InSe (indium monoselenide) (I4/mcm), on the lattice of InTe by r2SCAN meta-GGA (remark: without LO-TO splitting) -> highest Γ-point phonon frequency 214 1/cm [experimental value: unstrained InSe (γ (3R), R3m): highest zone-centre phonon = 225 cm⁻¹ (single crystal, A1 nonpolar mode, Raman scattering)]
ordered Sn0.4Ge0.3Si0.3 (R3m), +3.6% shear strain between [11-20] and [0001] by DFT (PBEsol) -> DOS within ~0.2 eV of EF 0.125 states/eV per atom, strain-induced change in total energy 2.810 meV atom⁻¹, shear stress σs 0.947 GPa
PdTi2TaSi4 (Pmmm), at 5 GPa by DFT (PBEsol) -> lattice parameter along the a axis 3.641 Å, lattice parameter b 4.277 Å, length of lattice vector c 7.188 Å, density 7.350 g/cm3, mean nearest-neighbor separation 2.541 Å, minimum first-shell coordination distance d_min of Si 2.522 Å
WO3 (tungsten(VI) oxide) (Cmcm), +1.6% biaxial strain in the (010) plane by DFT (PBE) -> volume per atom 14.6 Å3/atom [experimental value: unstrained WO3 (P21/c): volume = 13.22 Å³/atom (diffraction)]
ZnHgCd2Se4 (Cm), +2% biaxial strain in the (001) plane, other dimensions held by DFT (PBE) (remark: doubtful: the gap is so narrow that the bands may be crossed or inverted) -> theoretical VBM–CBM gap 0.06 eV
Mo3VGe4Si4 (Imm2), +2.4% biaxial strain in the (001) plane by r2SCAN meta-GGA -> theoretical VBM–CBM gap 0.00 eV
Al4NiIrRu2 (R-3m) by DFT (PBEsol) -> formation enthalpy -0.76 eV per atom
Al4CoLa (Pmma), -1.6% uniaxial strain along [001] by CHGNet 0.3.0 (machine-learned potential) -> volume per atom 18.3 Å3/atom [experimental value: unstrained Al4CoLa (Pmma): volume = 18.40 Å³/atom (diffraction)]
Bi4CdTe7 (P-3m1), on the lattice of GeBi4Te7 by HSE06@PBE -> theoretical smallest direct gap 0.682 eV
CaAg2NI (P4/mmm) by DFT (PBE) -> Voigt–Reuss–Hill shear modulus 22.36 GPa, VRH-averaged elastic modulus E 59.72 GPa, c11 87.60 GPa, c12 58.69 GPa, c13 41.75 GPa, c33 86.81 GPa
Sn3Ga3CaSr2H3 (R3) by DFT (PBEsol) (remark: doubtful) -> static dielectric constant 23.7
vacancy-ordered double perovskite cesium hexachlorotellurate, -1% biaxial strain in the (001) plane by DFT (PBEsol) -> strain-induced change in total energy 0.541 meV atom⁻¹, average in-plane stress (tensile positive) -0.208 GPa